Calculated properties

According to LDA, Ru₂CoPtNi₂ (P4mm, tetragonal) has a volume per atom of 12 Å³ per atom. Experiment gives Pd (Fm-3m) a Debye temperature of 278.3 K (polycrystal, calorimetric, Heat capacity at 1.4-4.2 K). According to PET-MAD-S 1.6 (machine-learned potential), palladium has a Debye temperature ΘD from the average sound velocity of 249.1 K. According to r2SCAN+D3(BJ), GaSnO₃ (P3̄1m, trigonal) has a hole effective mass (harmonic mean over directions) of 0.818 m_0. According to TM, Al5InP2As4 (P3m1) (+2% uniaxial strain along [1-100], other dimensions held) has an electron band mass of 0.34 m_0. According to SevenNet-l3i5 (machine-learned potential), MnFe₆ (C2/m, monoclinic) (remark: not the ground state) has an E_f of 0.0 eV per atom. At the r²SCAN level, Ru₆In₅Sn (Cmmm, orthorhombic) shows a lattice parameter a of 4.533 Å, a lattice parameter b of 13.61 Å, a cell length c of 6.410 Å, a mass per unit volume of 10.91 g/cm³, an average nearest-neighbor distance ⟨dNN⟩ of 2.755 Å and a minimum distance from Sn to its nearest neighbors of 2.742 Å. At the GGA-PBEsol level, ZnAl₅ (Cmmm, orthorhombic) shows a calculated band gap of 0.0 eV. In the lab, MgGa2Se4 (defect chalcopyrite-like, tetragonal, I-4) shows a band gap of 2.96 eV (powder, 300 K, UV-Vis-NIR diffuse reflectance). At the HSE level, magnesium gallium selenide (P4̄2m, tetragonal) shows a calculated band gap of 2.2 eV. When Cu2CdSnSe4 (I-42m) is measured, the volume is 24.26 Å³/atom (diffraction). At the r²SCAN level, kesterite Cu2CdSnSe4 (I-4) shows a volume per atom of 25 Å³ per atom. According to GGA-PBEsol, HfZr₂Ni₄As₄ (Pm, monoclinic) has a R at 589 nm of 51.29 %, a n(589 nm) of 3.531, an absorption index k at 589 nm of 2.910, a n(193 nm) of 2.078 and an absorption index k at 193 nm of 2.214. At the LDA level, In₄SeS₂ (R3̄m, rhombohedral) (remark: doubtful: it includes the strain energy of another functional's geometry) shows an E_f of -0.5 eV per atom. According to r²SCAN, Ti₂Tl₃ (Fdd2, orthorhombic) (sheared by +3.6% between the [001] and [010] axes) has a near-Fermi-level density of states (DOS, window half-width ≈ 0.2 eV) of 0.652 states/eV per atom, a strain energy of 2.980 meV per atom and a τ_shear of 1.220 GPa. At the OFR2 level, Ti5Pb (Cmmm) shows a near-Fermi-level density of states (DOS, window half-width ≈ 0.2 eV) of 1.200 states/eV per atom. According to rVV10, C₃H₉ClSn (P2₁/m, monoclinic) has a volume per atom of 11 Å³ per atom. According to GW (G0W0 from r2SCAN), ordered Ge₀.₅Si₀.₅O₂ (Cmmm, orthorhombic) has a calculated direct band gap of 6.276 eV. According to LDA (VWN), ordered RuGe₀.₄Si₀.₆ (P2/m, monoclinic) (fixed Co₅Ge₂Si₃ cell) has a near-Fermi-level density of states (DOS, window half-width ≈ 0.2 eV) of 0.223 states/eV per atom. At the MACE-MPA-0 (machine-learned potential) level, Tl2Al2Se3S (Pm) shows a volume per atom of 33 Å³ per atom. According to LDA, Li4RuO4 (I4/m) has a near-Fermi-level density of states (DOS, window half-width ≈ 0.2 eV) of 0.341 states/eV per atom, a spin polarization near EF of 81.85 % and a maximum site-projected spin moment of 1.760 μB. According to GGA-PBEsol, Cd7HgSeTe7 (Pmm2) (remark: doubtful: the gap is so narrow that the bands may be inverted) has a hole effective mass (harmonic mean over directions) of 0.078 m_0. At the GGA-PBEsol level, Mn₂PtCu₈ (C2/m, monoclinic) (remark: not the ground state) shows a net magnetic moment μ of 0.7 μB per atom. At the r²SCAN level, bismuth oxysulphide (Pnnm, orthorhombic) (+1% biaxial strain parallel to (100)) (remark: doubtful) shows a hole effective mass (harmonic mean over directions) of 0.881 m_0. According to rev-vdW-DF2, GeSe₃ (P2₁/m, monoclinic) has a near-Fermi-level density of states (DOS, window half-width ≈ 0.2 eV) of 0.053 states/eV per atom. At the PET-OMAD-S (machine-learned potential) level, Pb₄N₂HCl (R3̄m, rhombohedral) shows a min. optical phonon freq. at Γ (imag. as negative) of 19.59 cm⁻¹. At the PET-OMat-S (machine-learned potential) level, Sr₂AuCuP₂ (P6̄m2, hexagonal) shows a min. optical phonon freq. at Γ (imag. as negative) of 68.93 cm⁻¹. According to r2SCAN+rVV10, ZrV5Cr2 (I4/mmm) has a volume per atom of 14 Å³ per atom. Experimentally, IrGa (Pm-3m) has a formation enthalpy of -86.6 kJ/mol (give or take 0.019, by direct synthesis calorimetry). At the PET-MAD-S 1.6 (machine-learned potential) level, IrGa (R-3m) shows an E_f of -0.4 eV per atom. At the LDA level, Zr6N6TeS2 (P-31m) shows a calculated direct band gap of 0.227 eV. According to PBEsol+DMFT, TaNbP2 (Pc) has a largest long-lived d-shell local moment in the paramagnetic state of 0.072 μB, a largest equal-time local magnetic moment of any d shell of 1.713 μB and a quasiparticle mass enhancement of 1.042. According to GGA-PBEsol, thallium hexachlorostannate (Fm3̄m, cubic) has an electron band mass of 0.42 m_0. According to MACE-MPA-0 (machine-learned potential), Re₃PtS₄Te₄ (R3m, rhombohedral) has an incompressibility of 44 GPa. At the LDA level, Zn₈Sn (I4/mmm, tetragonal) shows a near-Fermi-level density of states (DOS, window half-width ≈ 0.2 eV) of 0.287 states/eV per atom. At the optB88-vdW level, La₂Zn₅Al₃ (P4̄m2, tetragonal) (4.5 GPa) (remark: doubtful) shows a near-Fermi-level density of states (DOS, window half-width ≈ 0.2 eV) of 0.394 states/eV per atom.